Computed values

| Compound | Space group | Case | Theory | Remark | Result | experimental value |
|---|---|---|---|---|---|---|
| rhombohedral Al₃Hf₂Zn | No. 166 | - | SCAN+rVV10 | - | volume per atom 16.5 Å^3/atom | - |
| orthorhombic ordered Zn₀.₅Hg₀.₅S | No. 31 | +1.5% (001) biaxial strain, out-of-plane dimension fixed | Stillinger-Weber (force field) | without LO-TO splitting | ω_max(Γ) 516 cm^-1 | - |
| Co2GaBiO6 | R3 | - | rSCAN | not the ground state | magnetization M 0.36 μ_B/atom | - |
| W2TiSiC4 | P3m1 | - | r²SCAN | - | electronic DOS in a window of about ±0.2 eV centered on the Fermi energy 0.464 states/eV per atom | - |
| 2-MnP₄ | No. 2 | +2% isotropic strain within the (010) plane | MACE-MPA-0+D3(BJ) (machine-learned potential) | - | volume per atom 14.2 Å^3/atom | unstrained MnP4 (P-1): volume 14.61 Å³/atom (diffraction) |
| tetragonal Co₆TaTi | No. 123 | - | MACE-MPA-0 (machine-learned potential) | - | lowest zone-center optical phonon frequency (negative if imaginary) 124.4 cm^-1 | - |
| tetragonal PSSc | No. 129 | - | r2SCAN0 | - | volume per atom 16.5 Å^3/atom | - |
| VNbWC3 | I4mm | +1% uniaxial strain along [100] | PET-MAD-S 1.6 (machine-learned potential) | - | lowest zone-center optical phonon frequency (negative if imaginary) 58.05 cm^-1 | - |
| hexagonal Ni₂Sc₂Te | No. 187 | - | PET-OMat-S (machine-learned potential) | without LO-TO splitting | ω_max(Γ) 284 cm^-1 | - |
| tetragonal ordered Ta₁.₅Nb₀.₅Cr | No. 123 | - | DFT-LDA | - | electronic DOS in a window of about ±0.2 eV centered on the Fermi energy 1.002 states/eV per atom | - |
| hexagonal PRbZn | No. 194 | - | WC | - | formation energy -0.43 eV per atom | - |
| monoclinic Ag₄CuPt | No. 12 | - | HISS | without LO-TO splitting | ω_max(Γ) 189 cm^-1 | - |